Calculated properties

When ordered In₀.₆Ga₀.₄P₀.₈As₀.₂ (R3m) is calculated with SevenNet-l3i5 (machine-learned potential), the enthalpy of formation is -0.28 eV atom⁻¹. When the (110) surface of B2 NiMn (Pm-3m) (12.2 Å film) is calculated with WC (remark: doubtful: it includes the strain energy of another functional's geometry), the surface energy per unit area is 2.24 J m-2. When the (0001) surface of beta-Sn3N4 (P63/m) (6.9 Å film) is calculated with PBEsol, the average nearest-neighbor distance is 2.063 Å, the height difference between the highest and lowest nuclei in the film is 7.349 Å and the shortest nearest-neighbor distance is 2.046 Å. Measurements on WTe2 (1T' monolayer, Pmn21) find a band gap of 0.06 eV (monolayer, film, ARPES). When 2H-tungsten ditelluride (P6₃/mmc) is calculated with r2SCAN+rVV10, the computed band gap is 0.99 eV. We ran LDA on a substitutional Zn impurity at the Co site (Zn_Co) in Fe₃Co (R3̄m) (12.5% Zn-doped) and found that its a-axis lattice constant is 7.809 Å, its unit cell dimension c is 2.392 Å, its average distance from the dopant site to its 8 nearest neighbors is 2.433 Å and its ΔV_atom/V_atom is 0.378 %. When the (11-20) surface of InAl2P2As (P3m1) (6.0 Å film) is calculated with PET-OMat-S (machine-learned potential), the surface energy per unit area is 0.66 J m-2. When a substitutional Hf impurity at the Zr site (Hf_Zr) in ZrNb₂CN₂ (C2/m) (1 of 5 replaced) is calculated with MS2, the density of states within about 0.4 eV of the Fermi energy is 0.363 states/eV per atom. When a (100)-oriented film of Al₃P₂As (approximately 8 Å thick, {110} in cubic notation, with antimony replacing the outermost arsenic) is calculated with PBEsol, the IP is 5.50 eV. When PdNiSi₂(010) (P2₁/m) (3.4 Å thin film) is calculated with PBEsol, the surface energy per unit area is 1.78 J m-2. We ran PET-OMAD-S+D3(BJ) (machine-learned potential) on Hf₂TiSnS₈ (P2/m) and found that its G_VRH is 31.37 GPa, its E_Hill is 77.12 GPa and its νH is 0.229. We ran PET-OMat-S (machine-learned potential) on AgCuAl(100) (C2/m) (19.7 Å thin film) and found that its surface energy per unit area is 1.11 J m-2. When a substitutional Te impurity at the As site (Te_As) in ordered KMgSb₀.₅As₀.₅ (C2/c) (1 of 4 replaced) is calculated with PBEsol (remark: doubtful), the substitutional energy is 0.36 eV. We ran r2SCAN+rVV10 on ordered Mg₀.₅Zn₀.₅Te(112̄0) (P3m1) (8.9 Å thin film) and found that its electron affinity (EA) is 3.20 eV. We ran PBE on the (001) surface plane of manganese ditelluride (MnTe₂) (Fd3̄m) (8.2 Å thin film) and found that its work function φ is 4.89 eV. We ran PBE+D3(BJ) on a two-dimensional (2D) nanosheet of MoPI (P6₃mc) (thickness 1 layer) and found that its average nearest-neighbor distance is 2.555 Å, its thickness excluding van der Waals radii is 3.457 Å and its a-axis lattice constant is 3.403 Å. When a neutral Hf vacancy (V_Hf) in ordered Hf₀.₅Zr₀.₅O₂ (Cmmm) (24-atom simulation cell) is calculated with RPBE, the maximum site-projected spin moment is 0.462 μ_B.